PdNiSi2 (space group P4/mmm), on the lattice of PdNiGa2; DFT-HSE06; calculated band gap 0.00 eV
orthorhombic Na₂PbI₄ (space group No. 65); DFT (LDA); calculated band gap 2.67 eV
Mo4SiGe (space group I422); DFT (LDA); calculated band gap 0.00 eV
CaAuPtGe2 (space group I-4m2); DFT-PBEsol; calculated band gap 0.00 eV
tetragonal BaGaSiF (space group No. 129); DFT-HSE06; calculated band gap 0.00 eV
orthorhombic CdZn₃S₂Se₂ (space group No. 38); DD-r2SCANH+SOC; calculated band gap 2.68 eV
rhombohedral ordered ZnS₀.₂Se₀.₈ (space group No. 160); DFT-r2SCAN; calculated band gap 1.89 eV; vs lab value: ZnS0.2Se0.8 (P63mc): band gap = 2.84 eV (nanostructure, UV-vis absorption edge)
orthorhombic TaAgAl (space group No. 74); HSEsol; calculated band gap 0.00 eV
monoclinic AlSiTe₃ (space group No. 12), +1.5% equibiaxial strain in (001); r2SCAN0; calculated band gap 2.50 eV
La3AgO6 (space group P2/m); rMS-RPBEl; calculated band gap 1.39 eV
YIn3N4 (space group P-43m); rSCAN; calculated band gap 0.98 eV
rhombohedral CsNO₃ (space group No. 155); DFT-HSE06; calculated band gap 5.12 eV
tetragonal Y₂GaSi₂ (space group No. 127); r2SCAN+SOC; calculated band gap 0.00 eV
trigonal HgZn₅Se₆ (space group No. 156); PBE0; calculated band gap 1.96 eV
Y2RuP (space group Amm2); DFT-HSE06; calculated band gap 0.00 eV
tetragonal SrTiPt₂In (space group No. 119), at the lattice parameters of SrTiPt₂Al; vdW-DF3-opt1; calculated band gap 0.00 eV
ilmenite-type ZnGeO₃; QSGW; calculated band gap 6.07 eV
monoclinic WV₂S₂Se₄ (space group No. 8), at the lattice parameters of WMo₂S₂Se₄; MS0; calculated band gap 0.00 eV
monoclinic In₂AlGaAs₂Sb₂ (space group No. 6), +1.5% equibiaxial strain in (001); QSGW; calculated band gap 0.67 eV
Ga5PSb4 (space group I-4); DFT-HSE06; calculated band gap 1.07 eV
triclinic ZnAl₂SeTe₃ (space group No. 1), -0.75% axial strain in the [001] direction; r2SCAN+SOC; calculated band gap 1.88 eV
tetragonal AlB₃N₄ (space group No. 115); DD-r2SCANH; calculated band gap 5.51 eV
rhombohedral Bi₂ScAlO₆ (space group No. 146), (0001) plane strained biaxially by +1.5%, remaining dimensions unchanged; DFT-HSE06; calculated band gap 4.18 eV
orthorhombic Ga₄NP₂As (space group No. 25); DFT-PBEsol; calculated band gap 0.18 eV
tetragonal KCdP (space group No. 129); r2SCANh; calculated band gap 1.49 eV
K2SnMg2Te4 (space group C2/m); DFT (LDA); calculated band gap 1.03 eV
rhombohedral HAlS₂ (space group No. 160); DFT-HSE06; calculated band gap 3.95 eV
monoclinic CoAgTe₄ (space group No. 10), pressure: 1 GPa; HISS; calculated band gap 0.00 eV
monoclinic Fr₄K₂I₅Br (space group No. 12); HSEsol; calculated band gap 4.38 eV
trigonal Pt₃Hg₂ (space group No. 164); DFT-HSE06; calculated band gap 0.00 eV
rhombohedral Ti₂Ru₃Bi₂ (space group No. 160), at the lattice parameters of Ti₂Ru₃Sb₂; DFT-r2SCAN; calculated band gap 0.48 eV
tetragonal AlLa₂ (space group No. 123), at the lattice parameters of MgLa₂; DFT-HSE06; calculated band gap 0.00 eV